Computed values

Ni$_2$Ag$_3$F$_7$ in No. 44 / r2SCAN+U / calculated least direct gap 1.33 eV
Lu$_2$O$_2$IF in No. 129 / HSEsol / calculated least direct gap 4.87 eV / calculated band gap with spin-orbit coupling 3.97 eV / density 8.35 g/cm³ / energy above competing phases 22 meV/atom
NbNaO$_3$ in No. 161 / HSE06 hybrid DFT / calculated least direct gap 4.30 eV [measured: NbNaO3 (Pbcm): smallest direct gap = 4.45 eV (295 K, spectroscopic ellipsometry)]
Ruddlesden–Popper Zr$_2$Ba$_3$O$_7$ / HSE06 hybrid DFT / calculated least direct gap 4.86 eV
Ag3PO4 in Cmc21 / DFT-LDA / calculated least direct gap 0.72 eV
Be$_2$CuNaAs$_2$ in No. 164 / HSEsol / calculated least direct gap 1.85 eV / density 4.54 g/cm³ / energy above competing phases 56 meV/atom
Y$_3$LiAs$_2$Se$_2$ in No. 166 / HSE06 hybrid DFT / calculated least direct gap 1.71 eV / density 5.05 g/cm³
Cu$_3$Bi$_2$Te$_3$I$_3$ in No. 157 / HSE06 hybrid DFT / calculated least direct gap 1.94 eV
Mn$_4$Mg$_3$O$_8$ in No. 166 / r2SCAN+U / calculated least direct gap 1.49 eV
Pb$_2$SrP$_2$ in No. 194 / HSE06 hybrid DFT / calculated least direct gap 0.62 eV
calcite-type NiCO$_3$ / B3LYP / calculated least direct gap 5.19 eV / density 4.25 g/cm³ [measured: density = 4.39 g/cm³ (298 K)]
Al$_2$Mg$_5$Po$_3$Se$_5$ in No. 8 / r2SCAN+rVV10 / calculated least direct gap 2.23 eV
BiSn$_3$PdCs$_3$ in No. 11 / DFT (PBE) / calculated least direct gap 0.51 eV
NbTaLi$_2$Se$_4$ in No. 187 / HSE06 hybrid DFT / calculated least direct gap 1.52 eV
Ni$_3$Li$_2$F$_8$ in No. 186 / r2SCAN+U / calculated least direct gap 5.02 eV
LaAlB$_2$O$_6$ in No. 148 / HSE06 hybrid DFT / calculated least direct gap 7.15 eV